Calculated properties

MACE-MPA-0 (machine-learned potential) gives Ge3C (space group No. 166) (+2.4% biaxial strain in the (0001) plane) (remark: without LO-TO splitting) an ω_max(Γ) of 493 cm^-1.

SOGGA gives Ba2CN2BrI (space group No. 8) (remark: without LO-TO splitting) an ω_max(Γ) of 2008 cm^-1.

DFT-r2SCAN gives TiFe2Co2Au (space group No. 44) (+1% biaxial strain in the (001) plane) (remark: doubtful; without LO-TO splitting) an ω_max(Γ) of 325 cm^-1.

DFT-r2SCAN predicts that enargite-type Cu3PS4 (+1.6% biaxial strain in the (001) plane, other dimensions held) (remark: without LO-TO splitting) has an ω_max(Γ) of 479 cm^-1. Experiment gives unstrained Cu3PS4 (Pmn21) a highest zone-centre phonon of 539 cm⁻¹ (298 K, A' mode, IR and Raman).

r2SCAN+D4 predicts that Mg2InPN4 (space group Pmn21) (remark: without LO-TO splitting) has an ω_max(Γ) of 917 cm^-1.

r2SCAN+D3(BJ) predicts that PtSSe (space group No. 164) (remark: without LO-TO splitting) has an ω_max(Γ) of 334 cm^-1.

DFT-r2SCAN predicts that In2GaAlP4 (space group No. 121) (remark: without LO-TO splitting) has an ω_max(Γ) of 406 cm^-1.

DFT-HSE06 predicts that Mg2GaSn (space group No. 139) (remark: without LO-TO splitting) has an ω_max(Γ) of 224 cm^-1.

DFT-r2SCAN gives CaLa2SnO6 (space group No. 146) (remark: without LO-TO splitting) an ω_max(Γ) of 639 cm^-1.

Stillinger-Weber (force field) gives CdHgZnTe3 (space group No. 25) (remark: without LO-TO splitting) an ω_max(Γ) of 260 cm^-1.

DFT-r2SCAN gives ordered Sn1.5Ge1.5C2 (space group No. 160) (remark: without LO-TO splitting) an ω_max(Γ) of 905 cm^-1.

DFT-r2SCAN predicts that Ca2GeO4 (space group No. 55) (remark: without LO-TO splitting) has an ω_max(Γ) of 686 cm^-1.

DFT-PBEsol predicts that Rb4HCl2Br (space group No. 10) (-1% uniaxial strain along [100]) (remark: without LO-TO splitting) has an ω_max(Γ) of 435 cm^-1.

MACE-MPA-0 (machine-learned potential) gives Cu3Au-type Pt3Ni (+4.5% shear strain between [110] and [001]) (remark: without LO-TO splitting) an ω_max(Γ) of 201 cm^-1.

PET-OMat-S (machine-learned potential) predicts that In2AlPSb2 (space group Cm) (at 2 GPa) (remark: without LO-TO splitting) has an ω_max(Γ) of 413 cm^-1.

SevenNet-l3i5+D3(BJ) (machine-learned potential) predicts that MgHg3SSe2Te (space group Cm) (+2.4% biaxial strain in the (100) plane, other dimensions held) (remark: without LO-TO splitting) has an ω_max(Γ) of 284 cm^-1.

rev-vdW-DF2 gives CrSi2 (space group Fddd) (+3% biaxial strain in the (001) plane, other dimensions held) (remark: without LO-TO splitting) an ω_max(Γ) of 458 cm^-1. In experiments on unstrained CrSi2 (P6422), the highest zone-centre phonon is 456 cm⁻¹ (single crystal, 295 K, circularly polarised Raman).

optB88-vdW gives ZnSn2 (space group No. 225) (remark: without LO-TO splitting) an ω_max(Γ) of 109 cm^-1.

DFT-PBEsol predicts that BSiSbN4 (space group No. 146) (remark: without LO-TO splitting) has an ω_max(Γ) of 1221 cm^-1.

DFT-HSE06 predicts that orthorhombic BeSiN2 (remark: without LO-TO splitting) has an ω_max(Γ) of 964 cm^-1.

PET-OMat-S (machine-learned potential) gives LiAg2SbS4 (space group I-4) (remark: without LO-TO splitting) an ω_max(Γ) of 340 cm^-1.

DFT-PBEsol gives Y2CrN (space group No. 166) (+1.5% biaxial strain in the (0001) plane) (remark: without LO-TO splitting) an ω_max(Γ) of 353 cm^-1.

SevenNet-0 (machine-learned potential) predicts that TiMo2RuN4 (space group No. 164) (remark: without LO-TO splitting) has an ω_max(Γ) of 669 cm^-1.

DFT-r2SCAN gives pyrite-type GeN2 (space group No. 205) (remark: without LO-TO splitting) an ω_max(Γ) of 984 cm^-1.

DFT-r2SCAN predicts that zinc-blende InP (space group F-43m) (remark: without LO-TO splitting) has an ω_max(Γ) of 296 cm^-1. As measured, it has a highest zone-centre phonon of 308.2 cm⁻¹ (zincblende, 4.2 K, quoted from earlier work).

optPBE-vdW gives Ta2P3 (space group No. 187) (on the lattice of Mo2P3) (remark: without LO-TO splitting) an ω_max(Γ) of 612 cm^-1.

rev-vdW-DF2 gives Bi2S3 (space group R-3c) (remark: without LO-TO splitting) an ω_max(Γ) of 275 cm^-1.

PET-MAD-S 1.6 (machine-learned potential) gives Ta3HfC4 (space group No. 47) (remark: without LO-TO splitting) an ω_max(Γ) of 639 cm^-1.

HISS gives CoGaGe (space group No. 216) (remark: without LO-TO splitting) an ω_max(Γ) of 242 cm^-1.

PET-OMAD-S (machine-learned potential) predicts that InGaPAs (space group No. 156) (+0.8% biaxial strain in the (10-10) plane) (remark: without LO-TO splitting) has an ω_max(Γ) of 343 cm^-1.

MACE-MPA-0+D3(BJ) (machine-learned potential) gives BiAlSe3 (space group No. 160) (remark: without LO-TO splitting) an ω_max(Γ) of 307 cm^-1.

PET-OMat-S (machine-learned potential) predicts that LiMg2Hf3Ir6 (space group No. 71) (remark: without LO-TO splitting) has an ω_max(Γ) of 392 cm^-1.